DFT results

## δ2-MoN
GGA-PBEsol results
remark: doubtful
mean carrier speed at the Fermi energy: 3.675 10⁵ m/s

## CdHgZnSe3 (space group P3m1)
PBEsol+D3 results
remark: doubtful: it includes the strain energy of another functional's geometry
formation energy from the elements: -0.42 eV per atom

## Bi1 Ga1 Ge1 Se4 (space group I-4m2, tetragonal), lattice fixed to that of GeBiSbSe4
GGA-PBEsol results
DOS near EF (about ±0.2 eV): 0.300 states/eV per atom

## Cu5 Ni1 (space group C2/m, monoclinic), -2.25% equibiaxial strain in (001)
GGA-PBEsol results
longest Ni–X distance (X = first-shell neighbor): 2.526 angstrom
εzz (z normal to the (001) plane): 1.614 %

## wurtzite CdTe, starting from the wurtzite structure
r2SCAN meta-GGA results
volume per atom: 35.3 Å³ per atom
observed: CdTe (F-43m): volume 34.01 Å³/atom (diffraction)

## clinocervantite (SbO2)
HSE06 hybrid DFT results
calculated band-gap energy: 3.46 eV
observed: SbO2 (phase not stated): optical gap 2.95 eV (UV spectroscopy)

## Cu1 In1 O1 Te1 (space group Pmm2, orthorhombic), lattice fixed to that of ScCuOTe
GGA-PBE results
calculated band-gap energy: 0.00 eV

## Cd2 S1 Te1 (space group R3m, rhombohedral), at 1.5 GPa
GGA-PBEsol results
relative volume variation: -2.837 %

## Ag4 Al5 Cu1 (space group P-6m2, hexagonal), at 1.5 GPa
GGA-PBEsol results
relative volume variation: -1.308 %

## Rh1 Th1 (space group Cmcm, orthorhombic)
MACE-MPA-0 (machine-learned potential) results
formation energy from the elements: -0.97 eV per atom
observed: formation enthalpy -232.6 kJ/mol, or -1.205 eV/atom (orthorhombic, 298 K)

## rock-salt TlBr
r2SCAN meta-GGA results
remark: without LO-TO splitting
highest Γ-point phonon frequency: 56 cm⁻¹
observed: TlBr (Pm-3m): zone-centre TO phonon 43 cm⁻¹ (infrared reflectivity oscillator fit)

## Ag3 Bi1 Ga1 Ni3 (space group Pmm2, orthorhombic), at 2.5 GPa
GGA-PBEsol results
lattice parameter a: 3.930 angstrom
unit cell dimension b: 5.525 angstrom
length of lattice vector c: 5.742 angstrom
density: 10.37 g/cc
average nearest-neighbor distance: 2.555 angstrom
minimum distance from Ag to its nearest neighbors: 2.625 angstrom

## As2 Ba1 Cu1 Fe1 (space group F222, orthorhombic)
GGA-PBE results
volume per atom: 21.5 Å³ per atom

## Mn2P2O7 (space group C2/m), started as C2
r2SCAN meta-GGA results
remark: not the ground state
calculated band-gap energy: 2.85 eV

## Cu1 S1 Se1 Zn1 (space group P3m1, trigonal), +1% equibiaxial strain in (10-10)
GGA-PBE results
DOS near EF (about ±0.2 eV): 0.491 states/eV per atom
mean carrier speed at the Fermi energy: 3.792 10⁵ m/s
elastic strain energy: 1.144 meV/atom
mean biaxial stress (tension positive): 0.994 GPa

## Mg1 Mn1 (space group Pm-3m, cubic)
GGA-PBEsol results
remark: not the ground state; doubtful
average nearest-neighbor distance: 2.752 angstrom
average Mg-site bond length (8 nearest neighbors): 2.752 angstrom